First-principles data

formula	symmetry	system	theory	remark	result	experimental value
CrB-type yttrium monosilicide	-	with b the longest axis and c the shortest	r2SCAN	-	unit-cell parameter a 4.285 Å; lattice constant b 10.562 Å; lattice constant c 3.841 Å	a = 4.26, b = 10.53, c = 3.83 Å (orthorhombic Cmcm, 300 K, powder XRD, on the paper's own axes)
zincblende AlN with 12.5% Sc cation substitution	-	cell and ions relaxed to zero stress, single Al₄₂Sc₆N₄₈ SQS cell	r2SCAN	-	a lattice parameter 4.433 Å	-
VIr3	Pm-3m	-	PBEsol	-	unit-cell parameter a 3.7941 Å	a = 3.812 Å (diffraction)
Li2Pt	P6/mmm	-	r2SCAN	the lattice has imaginary phonons at 295 K in one or more functionals	unit-cell parameter a 4.169 Å; lattice constant c 2.658 Å	a = 4.186, c = 2.661 Å (diffraction)
wurtzite AlN alloyed with Sc at 25% of the cation sites	-	(0001) film, +1% biaxial strain, one Al₃₆Sc₁₂N₄₈ SQS	LDA	not checked against measurements	a lattice parameter 3.235 Å; c 4.878 Å	-
(Zn, Zr)-codoped w-AlN with Zn on 12.5% and Zr on 12.5% of cation sites	-	cell and ions relaxed to zero stress, single Al₃₆Zn₆Zr₆N₄₈ SQS cell	PBEsol	not checked against measurements	a lattice parameter 3.204 Å; c 5.019 Å	-
wurtzite AlN with Ga on 50% of the cation sites	-	stress-free, one quasi-random Al24Ga24N48 cell	HSE06	not checked against measurements	a lattice parameter 3.143 Å; c 5.081 Å	-
Rh2Sb	Pnma	axes b < a < c	r2SCAN	-	unit-cell parameter a 5.808 Å; lattice constant b 4.170 Å; lattice constant c 7.971 Å	a = 5.736, b = 4.181, c = 7.949 Å (diffraction, on the paper's own axes)
the 180° domain wall on (010) in polar orthorhombic (Pca21) Hf0.875Zr0.125O2	-	with the tetragonal pattern reversed and the polar layers in register, which is locally Pbca, one random arrangement of 168 sites	r2SCAN+rVV10	-	single-domain lattice parameter a 5.236 Å; lattice constant b (of a single domain) 5.023 Å; c (single domain) 5.048 Å	-
δ-Ga₃Ni₅	-	a < b setting	r2SCAN	-	unit-cell parameter a 6.6791 Å; lattice constant b 7.4411 Å; lattice constant c 3.6999 Å	a = 6.72, b = 7.53, c = 3.77 Å (diffraction, on the paper's own axes)
polar orthorhombic (Pca21) HfO₂ with Dy on 12.5% of the cation sites and compensating vacancies on 3.12% of the O sites	-	cell and ions relaxed to zero stress, single Hf₂₈Dy₄O₆₂ SQS cell	HSE06	not checked against measurements	a lattice parameter 5.264 Å; b 5.076 Å; c 5.128 Å	-
halite-type Al₀.₇₅Sc₀.₂₅N with gadolinium replacing 4.17% of the host cations	-	cell and ions relaxed to zero stress, single Al₃₄Sc₁₂Gd₂N₄₈ SQS cell	PBEsol	not checked against measurements	a lattice parameter 4.223 Å	-